{"formula": "crocoite (PbCrO4)", "xc": "hybrid DFT (HSE06)", "calculated direct band gap [eV]": 2.83, "experimental value": "band gap = 2.3 eV (monazite, monoclinic P21/n, optical absorption)"}
{"formula": "BeScON", "sg": "Pca21", "xc": "r2SCANh", "calculated direct band gap [eV]": 1.86, "D_calc [g/cc]": 3.72, "E_compound − E_competing phases [meV atom⁻¹]": 104}
{"formula": "perovskite TbVO3", "sg": "Pnma, no. 62", "xc": "hybrid DFT (HSE06)", "remark": "4f levels left out", "calculated direct band gap [eV]": 2.36, "calculated E_g (with SOC) [eV]": 2.32}
{"formula": "SbB2O3F3", "sg": "P21", "xc": "hybrid DFT (HSE06)", "calculated direct band gap [eV]": 6.75}
{"formula": "Rb4PtC2I2", "sg": "C2/m, no. 12", "xc": "hybrid DFT (HSE06)", "calculated direct band gap [eV]": 1.76}
{"formula": "Ag3Mn(NO3)F6", "sg": "P1, no. 1", "xc": "hybrid DFT (HSE06)", "calculated direct band gap [eV]": 3.11}
{"formula": "Ni2CoMoO6 (nickel cobalt molybdenum oxide)", "sg": "Cc, no. 9", "xc": "r2SCAN+U", "calculated direct band gap [eV]": 1.92}
{"formula": "Li2C2O4·6H2O", "sg": "P-1, no. 2", "xc": "r2SCAN+rVV10", "calculated direct band gap [eV]": 4.11}
{"formula": "TiP2Se6", "sg": "R3, no. 146", "xc": "r2SCANh", "calculated direct band gap [eV]": 2.08, "calculated E_g (with SOC) [eV]": 1.97, "D_calc [g/cc]": 3.94, "E_compound − E_competing phases [meV atom⁻¹]": -45}
{"formula": "K2SiO3", "sg": "Cmcm", "xc": "DFT (r2SCAN)", "calculated direct band gap [eV]": 4.61}
{"formula": "Ni2Ga2O5", "sg": "C2", "xc": "r2SCAN+U", "calculated direct band gap [eV]": 2.52}
{"formula": "Ag2CdGeO4", "sg": "C2/m, no. 12", "xc": "DFT (r2SCAN)", "calculated direct band gap [eV]": 1.00}
{"formula": "B4O5S", "sg": "P1, no. 1", "xc": "hybrid DFT (HSE06)", "calculated direct band gap [eV]": 5.70}
{"formula": "Sc2O2Se", "sg": "P-3m1", "xc": "hybrid DFT (HSE06)", "calculated direct band gap [eV]": 2.93}
{"formula": "rock salt CaTe", "sg": "Fm-3m, no. 225", "xc": "r2SCAN+rVV10", "calculated direct band gap [eV]": 3.01}
{"formula": "Lu2Sc7N9 (lutetium scandium nitride)", "sg": "R-3, no. 148", "xc": "hybrid DFT (HSE06)", "calculated direct band gap [eV]": 1.86, "D_calc [g/cc]": 6.19, "E_compound − E_competing phases [meV atom⁻¹]": 22}
{"formula": "Ba2TiSiP4", "sg": "C2", "xc": "DFT (r2SCAN)", "calculated direct band gap [eV]": 0.81}
{"formula": "CaMn3O4 (calcium manganese oxide)", "sg": "P21212, no. 18", "xc": "DFT (r2SCAN)", "calculated direct band gap [eV]": 1.34}
{"formula": "Zr2(CN2)N2", "sg": "P21/c", "xc": "DFT (r2SCAN)", "calculated direct band gap [eV]": 2.60}
{"formula": "Fe3RhO6 (iron rhodium oxide)", "sg": "R3, no. 146", "xc": "r2SCAN+U", "calculated direct band gap [eV]": 1.41}
{"formula": "CaRuO4 (calcium ruthenium oxide)", "sg": "I41/amd, no. 141", "xc": "hybrid DFT (HSE06)", "calculated direct band gap [eV]": 2.52}
{"formula": "MgGeTeO6", "sg": "P321, no. 150", "xc": "r2SCAN+U+rVV10", "calculated direct band gap [eV]": 3.26}
{"formula": "Sc2Zr5O10Se2S", "sg": "R3m", "xc": "hybrid DFT (HSE06)", "calculated direct band gap [eV]": 2.18, "calculated E_g (with SOC) [eV]": 1.70}
{"formula": "K2NaLiNb4O8", "sg": "P3m1, no. 156", "xc": "hybrid DFT (HSE06)", "calculated direct band gap [eV]": 2.33, "calculated E_g (with SOC) [eV]": 2.18}